ordered SnGe0.5Si1.5P4 in Pm, No. 6 by SevenNet-l3i5 (machine-learned potential) -> cell volume per atom 25 Å³ per atom
Ni2GeSi in Pmc21, +4.5% shear strain between [010] and [001] by DFT-PBE -> theoretical band gap 0.0 eV
tungsten(VI) oxide in Cmcm, No. 63 by DFT-PBE -> cell volume per atom 14 Å³ per atom; vs measured: WO3 (P21/c): volume = 13.24 Å³/atom (diffraction)
NbHfEuKO6 in P4/nmm, No. 129 by DFT-PBEsol -> net magnetic moment μ 0.7 μB per atom